Simulation summary

r2SCAN run on LiTaF6 [P42/mcm] finished: hole conductivity effective mass (directional harmonic mean) = 3.526 m_0, G_VRH = 12.83 GPa, Young's modulus E in the Hill approximation = 34.52 GPa, stiffness matrix element C11 = 83.47 GPa, stiffness matrix element C12 = 18.42 GPa
PBEsol run on monoclinic Ag2SrCaMg2Si2N6 [#5] finished: hole conductivity effective mass (directional harmonic mean) = 1.340 m_0
SOGGA run on WMo2Se4Te2 [P3m1], +2.4% uniaxial strain along [11-20] finished: hole conductivity effective mass (directional harmonic mean) = 0.619 m_0
AK13 run on trigonal MgZn3SeTe3 [#156] finished: hole conductivity effective mass (directional harmonic mean) = 0.419 m_0
r2SCAN run on Ba2Cu2Cd2Te5 [P1], at 1.5 GPa finished: hole conductivity effective mass (directional harmonic mean) = 0.415 m_0
PBEsol run on rhombohedral SrCaS2O8 [#148], [0001] axis strained uniaxially by -0.8% finished: hole conductivity effective mass (directional harmonic mean) = 2.820 m_0, E_strained − E_unstrained = 0.197 meV per atom, uniaxial stress (tension positive) = -0.366 GPa
optB88-vdW run on CsB3S5 [P1], -3% uniaxial strain along [100] (remark: doubtful) finished: hole conductivity effective mass (directional harmonic mean) = 2.192 m_0
MS2 run on tetragonal SnZn4Se5 [#119] finished: hole conductivity effective mass (directional harmonic mean) = 0.893 m_0
TASK run on rhombohedral Mg3HgZnSe5 [#160] finished: hole conductivity effective mass (directional harmonic mean) = 0.432 m_0
LDA run on C10H2F4O2Te [P-1] (remark: doubtful) finished: hole conductivity effective mass (directional harmonic mean) = 6.142 m_0
vdW-DF-cx run on monoclinic Ta3NbO10 [#8], (001) biaxial strain, ε = -1.6% (remark: doubtful) finished: hole conductivity effective mass (directional harmonic mean) = 2.128 m_0
TASK run on chalcopyrite CuGaS2 finished: hole conductivity effective mass (directional harmonic mean) = 0.573 m_0; vs measured: hole mass = 0.69 m_e (single crystal, Hall-effect analysis)